Calculations on CaHfTa2O8 (P2, #3) with HSE06@PBE yield a calculated smallest direct gap of 5.968 eV.

With DFT (PBEsol), we obtain for ordered Si0.5Ge0.5 (P6_3mc, #186) (-1.5% isotropic strain within the (11-20) plane) a lowest zone-center optical phonon frequency (negative if imaginary) of 49.11 cm⁻¹.

With PET-MAD-S 1.6 (machine-learned potential), we obtain for Ga3AlAs2Bi2 (Pm) (-1% biaxial strain in the (001) plane) a volume per atom of 27 Å^3/atom.

With DFT (PBE), we obtain for an isolated sheet of NbMo2S3Se3 (+2% equibiaxial in-plane strain) a mean nearest-neighbour distance of 2.474 Å, a separation of the outermost nuclei along the surface normal of 3.446 Å, a distance from sulfur to the closest atom in its first coordination shell of 2.409 Å and a maximum first-shell S–neighbour separation r_max of 2.483 Å.

Calculations on ordered Cd0.2Zn0.8Te (I-4m2, #119) with MACE-MPA-0 (machine-learned potential) yield a volume per atom of 31 Å^3/atom.

With DFT (PBEsol), we obtain for ordered Ba0.5Ca0.5HfO3 (Pm, #6) (uniaxially strained by +1.5% along [010]) a volume per atom of 14 Å^3/atom.

With r2SCAN meta-GGA, we obtain for an isolated sheet of ordered ZrS1.25Se0.75 an E_vac − E_VBM of 6.2 eV.

Calculations on Sc2CS (R3m, #160) (same cell size and shape as In2CS) with PET-MAD-S 1.6 (machine-learned potential) yield a lowest zone-center optical phonon frequency (negative if imaginary) of 82.38 cm⁻¹.

With rigid-ion Morse (force field), we obtain for ordered Sn0.25Si0.75O2 (Fmm2, #42) (at a pressure of 2 GPa) a volume per atom of 20 Å^3/atom.

With EAM (force field), we obtain for Pt3Fe (C2/m, #12) (remark: not the ground state) a volume per atom of 14 Å^3/atom. When Pt3Fe (Pm-3m) is measured, the volume is 14.42 Å³/atom (diffraction).

With DFT (PBEsol), we obtain for GaBAsSb (R3m) (remark: doubtful) a near-Fermi-level density of states (DOS, window half-width ≈ 0.2 eV) of 0.351 states/eV per atom.

Calculations on an isolated sheet of CaPb3I8 (+0.75% equibiaxial in-plane strain) with PBE+D3(BJ) yield a CBM depth below vacuum of 3.8 eV.